Computed values

KCrS2 (space group R-3m) was studied in SevenNet-0 (machine-learned potential), where its mean atomic volume equals 20.7 Å³ per atom. When it is measured, the volume is 19.99 Å³/atom (diffraction).

MnFePd6 (space group P4/mmm) was studied in GGA-PBEsol, where its mean atomic volume equals 14.1 Å³ per atom.

Within GGA-PBEsol, NaSb (space group P4/mmm, no. 123) is found to have a mean atomic volume of 25.1 Å³ per atom. When NaSb (P21/c) is measured, the volume is 29.80 Å³/atom (diffraction).

rutile NiF2 (space group P42/mnm) (-0.8% biaxial strain in the (001) plane) was studied in r²SCAN, where its mean atomic volume equals 10.9 Å³ per atom. Experiment gives unstrained NiF2 (P42/mnm) a volume of 11.11 Å³/atom (diffraction).